Calculated properties

| Compound | Space group | System | lab value | Method | Remark | Result |
|---|---|---|---|---|---|---|
| CdCN2 | R-3m | +3% shear strain between [0001] and [11-20] | - | N12 | - | calculated Eg 2.44 eV |
| YCu6Sb | P4/mmm | - | - | HSE06 | - | enthalpy of formation 0.03 eV/atom |
| ScNb2Zn | P4/mmm | - | - | BEEF-vdW | - | average volume per atom 18.2 Å³/atom |
| CaClI | C2/m | under an applied pressure of 0.5 GPa | - | rVV10 | - | lowest zone-center optical phonon frequency (negative if imaginary) 40.76 cm^-1 |
| Nb3Ru | Immm | - | - | optB86b-vdW | - | average volume per atom 16.6 Å³/atom |
| KCoO2 | P4/nmm | - | volume 14.36 Å³/atom (diffraction) | r2SCAN | not the ground state | average volume per atom 14.3 Å³/atom |
| Al6P5As | C222 | under an applied pressure of 2 GPa | - | DD-RSH-CAM | - | calculated Eg 2.20 eV |
| MgPtP | P-6m2 | - | - | SCAN | - | average volume per atom 16.7 Å³/atom |
| Ti2CoN | Cmcm | - | - | HSE06 | - | average volume per atom 11.2 Å³/atom |
| ordered Hf0.5Zr0.5Ga | Amm2 | - | - | PBEsol | - | lowest zone-center optical phonon frequency (negative if imaginary) 99.77 cm^-1; λe-ph 0.298; electron mean free path (EMFP) at room temperature 6.383 nm |
| FeCo2Ga4 | I4/mmm | - | - | r2SCAN | doubtful | enthalpy of formation -0.13 eV/atom |
| ordered Hf0.5Zr0.5N | P4/mmm | - | - | vdW-DF3-opt1 | - | enthalpy of formation -2.03 eV/atom |
| ZrMo2C | P63/mmc | - | - | HSE06 | - | lowest zone-center optical phonon frequency (negative if imaginary) -41.96 cm^-1 |
| WCoP | P-62m | - | - | PBEsol | - | enthalpy of formation -0.56 eV/atom |
| CdHgZn5Te7 | R3m | - | - | PBEsol | without LO-TO splitting | highest Γ-point phonon frequency 197 cm^-1 |
| ordered Sn0.375Si0.625 | P-43m | - | - | vdW-DF-cx | - | C44 49.21 GPa; isotropic Poisson ratio (VRH) 0.253; empirically estimated Vickers hardness 6.002 GPa; longitudinal wave speed cL in a polycrystal 5.441 km s⁻¹; transverse elastic wave velocity in the polycrystal 3.127 km s⁻¹; Debye temperature from elastic wave velocities 352.0 K |